Formula  Space group  System  Method  Remark  Result  experiment
LaHf2Ir2 intermetallic  #139  -  r2SCAN+SOC  -  calculated electronic band gap 0.0 eV  -
LaYInGa intermetallic  -  (110) slab, about 8 Å thick, with Sn for the outermost In  HISS+SOC  -  vacuum work function 3.7 eV  -
Ba2AgIn2 intermetallic  #12  -  DFT (LDA)  -  DOS within ~0.4 eV of EF 0.601 states/eV per atom  -
CsAgCl2 (cesium silver chloride)  -  (001) slab, about 11 Å thick  PBEsol+D3  -  electron affinity 2.3 eV  -
RhPt2Zn intermetallic  #166  (11-20) face, 9.6 Å film  hybrid DFT (HSE06)  -  DOS within ~0.2 eV of EF 0.442 states/eV per atom; spin polarization around the Fermi energy -25.73 %; largest atomic spin magnetic moment 1.501 Bohr magnetons  -
Pd2NiGe4 (palladium nickel germanide)  #12  -  DFT-PBEsol  -  DOS within ~0.4 eV of EF 0.402 states/eV per atom  -
Ag3In intermetallic  #12  Sn replacing In, 1 in 8  DFT (r2SCAN)  -  substitution energy E_sub 0.4 eV  -
AlGa2NP2  #119  (100) face, 5.5 Å film  hybrid DFT (HSE06)  -  surface energy σ 1.0 J m-2  -
YPtAs (yttrium platinum arsenide)  #194  Hf replacing Y (site 1 of 2), 1 in 12  DFT (r2SCAN)  -  DOS within ~0.4 eV of EF 0.265 states/eV per atom  -
Au2AgSn4 intermetallic  #166  (10-11) face, 11.6 Å film  DFT-PBEsol  -  calculated electronic band gap 0.0 eV  -
trigonal dilithium hexafluorozirconate  -  (11-20) face, 5.0 Å film  DFT-PBEsol  -  VBM depth below vacuum 8.6 eV  -
IrGaGe2 (iridium gallium germanide)  #63  (001) face, 11.7 Å film  r2SCAN+SOC  -  DOS within ~0.2 eV of EF 0.312 states/eV per atom  -
CsRb2Ag3Bi2  R-3m  -  DFT (r2SCAN)  -  hole effective mass (harmonic mean over directions) 0.583 m0; shear modulus (VRH average) 8.84 GPa; Young's modulus E in the Hill approximation 22.71 GPa; elastic constant C11 28.55 GPa; elastic constant C12 11.43 GPa; elastic constant C13 12.03 GPa  -
CrPd6Ga intermetallic  #123  Co replacing Pd (next to 4 Cr and 8 Pd), 1 in 24  DFT-PBEsol  -  DOS within ~0.4 eV of EF 0.951 states/eV per atom; spin polarization around the Fermi energy 32.64 %; total spin magnetic moment of the cell 11.83 Bohr magnetons; largest atomic spin magnetic moment 2.469 Bohr magnetons  -
Mg3HfNi4 intermetallic  #123  (110) face, 10.9 Å film  GAM  -  DOS within ~0.2 eV of EF 0.638 states/eV per atom  -
RbYTl2Cl6 (rubidium yttrium thallium chloride)  #146  neutral Y self-interstitial, 30-atom cell, from the pure elements  PET-OMat-S (machine-learned potential)  -  E_f 0.4 eV  -
ScGe  C2/c  -  WC  -  DOS within ~0.4 eV of EF 0.521 states/eV per atom  -
SrRhSn  P4/nmm  (100) surface, 6.7 Å film  hybrid DFT (HSE06)  -  DOS within ~0.2 eV of EF 0.448 states/eV per atom  -
cadmium indium oxide  #141  Nb replacing In, 1 in 8  DFT-PBEsol  -  calculated largest energy gap near the Fermi level 1.005 eV; calculated energy gap between occupied and unoccupied states 0.000 eV  -
Al2Ga5N5P2  #1  neutral Ga antisite on the Al site (3-fold site), 28-atom cell, from the pure elements  AM05  doubtful: it includes the strain energy of another functional's geometry  E_f 1.3 eV  -
ScHfTi6 intermetallic  #38  -  DFT-PBEsol  -  heat of formation 0.0 eV atom⁻¹  -
HfWSi (hafnium tungsten silicide)  #62  Zn replacing W, 1 in 8  DFT (r2SCAN)  -  a-axis length 6.853 Å; b lattice parameter 3.545 Å; c-axis length 8.112 Å; doped-site bond distance d_avg, averaged over the 6 nearest neighbours 2.644 Å; relative change in volume per atom -0.099 %  -
nickel diantimonide  #205  -  DFT (r2SCAN)  -  mean atomic volume 21 Å³/atom  NiSb2 (Pnnm): volume = 20.95 Å³/atom (diffraction)
Y4Ni2SnGe4 (yttrium nickel tin germanide)  #2  As replacing Ge (8-fold site), 1 in 12  SevenNet-0 (machine-learned potential)  -  substitution energy E_sub -0.5 eV  -